orthorhombic Bi₂Se₃, +1.5% uniaxial deformation along [010] by DFT (r2SCAN) => volume 29.8 Å³/atom; vs experimental value: unstrained Bi2Se3 (Pnma): volume = 28.11 Å³/atom (diffraction)
C₄H₆N₂O₄ in P1̄, pressure: 1 GPa by LC-ωPBE => calculated band gap 10.43 eV
LaPdAs in P-6m2 by DFT (PBEsol) => elastic Debye temperature 275.0 K
cadmium hafnium zirconium nitride (Cd₂HfZrN₄) in Imma, Imma atomic arrangement with 46% mixed pairs by DFT (PBEsol) => volume 12.6 Å³/atom
tin germanide (SnGe) in P6₃mc by DFT (PBEsol) => formation energy 0.04 eV/atom
Ti-Ni-Al compound TiNi₂Al in Fm3̄m by GAM => volume 12.8 Å³/atom
In₃PAs₂ in P3̄m1 by DFT (r2SCAN) => elastic constant C44 43.27 GPa, Poisson's ratio (Hill average) 0.303, longitudinal speed of sound in a polycrystal 4.326 km/s, transverse speed of sound in a polycrystal 2.301 km/s, elastic Debye temperature 272.3 K
PtZn2Ga in P63/mmc by PET-OMat-S (machine-learned potential) => elastic constant C44 28.40 GPa, Poisson's ratio (Hill average) 0.349, longitudinal speed of sound in a polycrystal 4.018 km/s, transverse speed of sound in a polycrystal 1.933 km/s, elastic Debye temperature 255.6 K
ZrGeO4 in I41/a, -1% biaxial strain in the (001) plane by PET-OMat-S (machine-learned potential) => volume 10.6 Å³/atom; vs experimental value: unstrained ZrGeO4 (I41/a): volume = 10.41 Å³/atom (diffraction)
B5AlN4P2 in R3, -0.5% biaxial strain in the (0001) plane by AM05 => mean electron effective mass 0.71 m_e
hafnium titanium nitride (HfTi₂N₂) in Immm by PET-OMAD-S (machine-learned potential) (remark: without LO-TO splitting) => highest zone-center phonon frequency 612 cm-1
Sr₂TeI₂ in P3̄m1 by r2SCAN+D3(BJ) => onset of strong absorption (10 per μm) 3.710 eV, reflectance at 589 nm 13.68 %, refractive index at 589 nm 2.174, extinction coefficient at 589 nm 0.000, refractive index at 193 nm 2.280, extinction coefficient at 193 nm 1.664
CrSn2TaO8 in Immm by DFT (r2SCAN) => net magnetic moment 0.25 μB/atom
Ba-Sr-Y compound BaSr₄Y₄ in I4/mmm by WC => calculated band gap 0.00 eV
strontium zirconium tantalum oxide (Sr₂ZrTaO₆) in Fm3̄m by DFT (PBEsol) => bulk modulus 180 GPa
Si in C2/m, +3.6% biaxial strain parallel to (010), zero out-of-plane strain by GFN1-xTB (tight binding) (remark: without LO-TO splitting) => highest zone-center phonon frequency 401 cm-1; vs experimental value: unstrained Si (Fd-3m): highest zone-centre phonon = 520.9 cm⁻¹ (Raman)
BiYLa₂O₄Te₂ in Amm2 by hybrid DFT (HSE06) => calculated smallest direct gap 2.108 eV
GaNBr in C2/m by r2SCAN0 => calculated smallest direct gap 4.204 eV
strontium nickel germanide (SrNiGe₂) in Cmcm, -2.4% (010) biaxial strain by PET-OMat-S (machine-learned potential) => energy relative to the unstrained cell 8.080 meV/atom, mean in-plane stress, positive in tension -2.705 GPa
La-Ni-In compound La₂Ni₂In in P4/mbm, +3.6% (100) biaxial strain by MACE-MPA-0 (machine-learned potential) => volume 23.5 Å³/atom
ZnTiLa₂Sb₂O₂ in P4̄m2 by vdW-DF-cx => calculated band gap 0.00 eV
Hf2NiSi2 in C2/m, +1.2% biaxial strain in the (001) plane by hybrid DFT (HSE06) => density of states within about 0.2 eV of the Fermi level 0.361 states/eV per atom, energy relative to the unstrained cell 3.481 meV/atom, mean in-plane stress, positive in tension 3.174 GPa
GaAlS₂Se in Cmc2₁ by PBEsol+D3(BJ) => mean electron effective mass 0.41 m_e
ZnGaAsS in R3m, +1.6% biaxial strain in the (0001) plane, other dimensions held by r2SCANh => calculated smallest direct gap 1.808 eV